MACE-MPA-0 (machine-learned potential) gives half-Heusler TiNiSi an average volume per atom of 14 Å³ per atom. Experimentally, TiNiSi (Pnma) has a volume of 13.19 Å³/atom (diffraction).
DFT (PBE) gives an isolated sheet of ordered PtTe1.25S0.75 a formation energy from the elements of -0.3 eV/atom.
DFT (PBE) gives a thin film exposing the (0001) face of CoCu2 (about 13 Å thick ({111} on the underlying cubic axes), with Ag for the outermost Cu) an electronic DOS in a window of about ±0.2 eV centered on the Fermi energy of 0.857 states/eV per atom, a spin polarization near the Fermi level of -63.81 % and a largest on-site spin moment of 1.756 μ_B.
PET-MAD-S 1.6 (machine-learned potential) gives a neutral N vacancy in ZrTiN2 (R-3m) (28-atom cell, from the pure elements) an E_f of 2.8 eV.
rev-vdW-DF2 predicts that neutral antisite S on the W sublattice in NbWS4 (Pmma) (24-atom cell, from the pure elements) (remark: doubtful: it includes the strain energy of another functional's geometry) has an E_f of 4.5 eV.
DFT-LDA gives minrecordite (CaZnC2O6) (remark: doubtful: it includes the strain energy of another functional's geometry) an enthalpy of mixing ΔH_mix from the R-3c end members CaCO3 and ZnCO3 of 0.517 meV atom⁻¹.
DFT (PBE) predicts that the (110) surface of α-MoSi2 (I4/mmm) (9.0 Å film) has an electronic DOS g(EF) of 0.354 states/eV per atom.
PET-MAD-S 1.6 (machine-learned potential) gives YSc2InN4 (100) (I4/mmm) (7.0 Å film) an E_surf of 1.2 J/m².
r2SCAN meta-GGA predicts that Hf5NbC2N4 (P-3m1) has an electronic DOS in a window of about ±0.4 eV centered on the Fermi energy of 0.278 states/eV per atom.
DFT (PBEsol) gives CsRb3IrCuC4 (11-20) (P3m1) (5.5 Å film) an E_vac − E_CBM of 0.7 eV.
HSE06 hybrid DFT gives the (001) surface of galena (PbS) (Fm-3m) (15.0 Å film) a computed E_gap of 1.4 eV. When bulk PbS (NaCl type, Fm-3m) is measured, the band gap is 0.42 eV (300 K, direct).
r2SCAN meta-GGA gives N incorporated on the C sublattice (site 2 of 4) in ZrTa2C3 (P-3m1) (1 in 18) an electronic DOS in a window of about ±0.4 eV centered on the Fermi energy of 0.265 states/eV per atom.